First-principles data

CErRh$_{3}$ in Pm-3m | DFT-PBEsol (remark: without LO-TO splitting) | highest optical phonon frequency at Γ: 384 1/cm
AlGaSb$_{2}$ in R3m, +2% biaxial strain in the (0001) plane, other dimensions held | PET-MAD-S 1.6 (machine-learned potential) (remark: without LO-TO splitting) | highest optical phonon frequency at Γ: 309 1/cm
LuTe in Fm-3m, on the lattice of LaTe | DFT-PBE (remark: without LO-TO splitting) | highest optical phonon frequency at Γ: 92 1/cm
aluminum nitride in P6$_{3}$/mmc, +1.5% uniaxial strain along [11-20] | PET-MAD-S 1.6 (machine-learned potential) (remark: without LO-TO splitting) | highest optical phonon frequency at Γ: 780 1/cm [observed: AlN (F-43m): highest zone-centre phonon = 646 cm⁻¹ (film, infrared spectroscopic ellipsometry)]
fluorite-type platinum dialuminide in Fm-3m | EAM (force field) (remark: without LO-TO splitting) | highest optical phonon frequency at Γ: 245 1/cm
magnesium hafnate in R32 | DFT-PBE (remark: without LO-TO splitting) | highest optical phonon frequency at Γ: 675 1/cm
hexagonal lanthanum oxysulfide, -1.2% biaxial strain in the (11-20) plane | PET-OMat-S (machine-learned potential) (remark: without LO-TO splitting) | highest optical phonon frequency at Γ: 402 1/cm
GeSi in P-6m2, +2% uniaxial strain along [11-20], other dimensions held | DFT-PBEsol (remark: without LO-TO splitting) | highest optical phonon frequency at Γ: 456 1/cm [observed: Si0.5Ge0.5 (diamond-type random alloy, Fd-3m): highest zone-centre phonon = 490 cm⁻¹ (film, 300 K, Raman scattering)]
Ba2TiRuO6 in Fm-3m | SevenNet-0 (machine-learned potential) (remark: without LO-TO splitting) | highest optical phonon frequency at Γ: 670 1/cm
boron arsenide in P6$_{3}$/mmc | GFN1-xTB (tight binding) (remark: without LO-TO splitting) | highest optical phonon frequency at Γ: 864 1/cm [observed: BAs (zinc blende, F-43m): highest zone-centre phonon = 698 cm⁻¹ (single crystal, 294 K, Raman spectroscopy)]
rock salt strontia, at 10 GPa | SevenNet-0+D3(BJ) (machine-learned potential) (remark: without LO-TO splitting) | highest optical phonon frequency at Γ: 262 1/cm [observed: SrO (Fm-3m) at ambient pressure: highest zone-centre phonon = 227 cm⁻¹ (infrared dielectric response)]
ReGe2 in I4/mmm | DFT-r2SCAN (remark: without LO-TO splitting) | highest optical phonon frequency at Γ: 256 1/cm
rock-salt TiN in Fm-3m, +0.75% biaxial strain in the (001) plane | DFT-PBE (remark: without LO-TO splitting) | highest optical phonon frequency at Γ: 516 1/cm
MgZn5S3Se3 in Pm | MACE-MPA-0 (machine-learned potential) (remark: without LO-TO splitting) | highest optical phonon frequency at Γ: 336 1/cm
niobium disulphide in P-3m1, +1% biaxial strain in the (0001) plane | PBE+D3(BJ) (remark: without LO-TO splitting) | highest optical phonon frequency at Γ: 398 1/cm [observed: unstrained NbS2 (3-layer polytype, R3m): highest zone-centre phonon = 450 cm⁻¹ (Raman spectroscopy)]
B$_{6}$N$_{5}$P in R3, -1.2% biaxial strain in the (0001) plane | DFT-PBEsol (remark: without LO-TO splitting) | highest optical phonon frequency at Γ: 1116 1/cm